Computed values

At the vdW-DF level, Ca5Mg3C16 (Fmmm) (remark: doubtful: it includes the strain energy of another functional's geometry) shows a formation energy referenced to the P42/mnm phases of MgC2 and CaC2 of 9.071 meV/atom.

According to HSE06, the (110) face of orthorhombic CdZnS2 (Pmn21) (film thickness 6.8 Å) has a mean distance to the closest neighbouring atom of 2.323 Å, a vertical distance between the film's topmost and bottommost nuclei of 5.100 Å and a separation of the closest pair of atoms of 2.224 Å.

According to PBEsol, the (110) face of tetragonal WRu2Zn (P4/mmm) (film thickness 8.6 Å) has a specific surface energy of 2.61 J/m².

At the LDA level, CsLiSeO4 (F-43m) (remark: doubtful) shows a direction-averaged hole mass mh (harmonic mean) of 2.811 m₀.

According to PET-MAD-S 1.6 (machine-learned potential), cubic ScAgCuIn (F-43m) has a V/N of 17.7 Å3/atom.

At the PBEsol level, the (001) face of monoclinic SrAg2Te2 (C2/c) (film thickness 13.5 Å) shows an electron affinity χ of 3.75 eV.

At the r²SCAN level, ZnPVO5 (C2/c) shows a highest spin magnetic moment among all atomic sites of 1.614 μ_B.

At the LDA level, the (10-10) face of hexagonal Zr2NiP2 (P63/mmc) (film thickness 13.0 Å) shows a work function φ of 3.62 eV.

According to LDA, a magnesium atom occupying a silver lattice site in rhombohedral AgNiTe2 (R-3m) (substituted fraction x = 1/7) has an electronic density of states near the Fermi level (within about 0.4 eV) of 0.591 states/eV per atom.

At the PET-MAD-S 1.6 (machine-learned potential) level, LaAuCu2 (Cmcm) shows a V/N of 19.1 Å3/atom.

According to AM05, a neutral La vacancy (site 2 of 3) in La5Ti2O12 (C2/m) (38-atom cell) has an electronic density of states near the Fermi level (within about 0.4 eV) of 0.911 states/eV per atom.

At the r²SCAN level, a two-dimensional (2D) nanosheet of monoclinic PbGeI4 (C2/m) (3-layer) shows a VBM depth below vacuum of 6.23 eV.

According to HISS, rhombohedral Rb3K2CuAs2 (R-3m) (remark: doubtful) has a direction-averaged hole mass mh (harmonic mean) of 1.346 m₀.

At the vdW-DF2 level, a (101) film of LaSc5Zn4 (about 10 Å thick (on the ordered crystal's own axes)) shows an electronic density of states near the Fermi level (within about 0.2 eV) of 1.438 states/eV per atom.

At the HSEsol level, Sn substituting for Ga in BaRh2GaAs (I4mm) (1 in 5) shows an electronic density of states near the Fermi level (within about 0.4 eV) of 0.250 states/eV per atom.

According to r2SCAN+D3(BJ)+SOC, a copper atom occupying a silver lattice site (5-fold site) in tetragonal Ba2Ag3GaAl4 (P-4m2) (dopant: Cu, 16.7%) (remark: doubtful: the cells may differ in a second way, such as a distortion that only some of them made, so their differences needn't come from the stated change) has an electronic density of states near the Fermi level (within about 0.4 eV) of 0.521 states/eV per atom.

At the r2SCAN+D3(BJ) level, the (10-11) face of trigonal MgZn2N2 (P-3m1) (film thickness 12.8 Å) shows a VBM depth below vacuum of 3.87 eV.

At the PBEsol level, trigonal Mn2Fe3Al4 (P-3m1) shows a polycrystalline shear wave velocity of 3.434 km/s and a Debye temperature from elastic constants of 501.6 K.

At the HSE06 level, the (100) face of tetragonal strontium lanthanum gallate (I4mm) (film thickness 3.8 Å) shows a specific surface energy of 0.91 J/m².

According to r²SCAN, a neutral aluminum-site vacancy (next to 9 Al and 3 Cu) in trigonal CoCu2Al3 (P3m1) (calculated in a cell of 54 atoms) has an electronic density of states near the Fermi level (within about 0.4 eV) of 0.409 states/eV per atom, a spin polarisation near the Fermi level of -21.21 %, a total magnetic moment per cell of 7.804 μ_B and a highest spin magnetic moment among all atomic sites of 1.047 μ_B.

At the PBEsol level, a gold atom occupying a bismuth lattice site (next to 3 S) in trigonal Bi3Te2S (P-3m1) (substituted fraction x = 1/18) (remark: doubtful: it includes the strain energy of another functional's geometry) shows an energy of substitution of 1.64 eV.

At the PBEsol level, the (100) face of tetragonal In4AlP3Sb2 (I-4m2) (film thickness 8.6 Å) shows an electron affinity χ of 3.99 eV.

At the HLE17 level, an arsenic atom occupying a germanium lattice site in monoclinic Ni5Al2Ge (C2/m) (substituted fraction x = 1/4) shows an electronic density of states near the Fermi level (within about 0.4 eV) of 0.506 states/eV per atom.

At the WC level, the (10-10) face of hexagonal Y3Rh2PdIn3 (P-62m) (film thickness 12.9 Å) shows a work function φ of 2.98 eV.

According to r²SCAN, a neutral cadmium-on-tellurium antisite defect (next to 3 Cd and 3 Pb) in rhombohedral Pb2CdSnTe4 (R3m) (calculated in a cell of 32 atoms) has a theoretical largest gap near EF of 0.265 eV and a theoretical ε(lowest unoccupied) − ε(highest occupied) of 0.000 eV.

At the BLYP level, monoclinic Zr6AlC4 (P21/m) shows an electronic density of states near the Fermi level (within about 0.4 eV) of 0.377 states/eV per atom.

According to PET-OMat-S (machine-learned potential), MoW2Pt6Cu3 (Cmmm) has a V/N of 14.7 Å3/atom.

According to HSE06, the (010) face of triclinic Y6CoBr10 (P-1) (film thickness 8.0 Å) has a specific surface energy of 0.07 J/m².

According to HSE06, monoclinic RbHgSbSe3 (P21/c) has a V/N of 33.2 Å3/atom. As measured, it has a volume of 30.79 Å³/atom (diffraction).

At the HSE06 level, the (10-10) face of hexagonal FeCo5 (P-62m) (film thickness 11.1 Å) (remark: doubtful: it includes the strain energy of another functional's geometry) shows a specific surface energy of 1.19 J/m².

According to HSE06, monoclinic LuAlTa2O8 (P2) (remark: doubtful: it includes the strain energy of another functional's geometry) has a formation energy referenced to the P2/c phases of LuTaO4 and AlTaO4 of 56.45 meV/atom.

At the LDA level, a cadmium atom occupying a silver lattice site in tetragonal potassium tetrafluoroargentate(III) (I4/mcm) (substituted fraction x = 1/4) shows a total magnetic moment per cell of 1 μ_B and a highest spin magnetic moment among all atomic sites of 0.221 μ_B.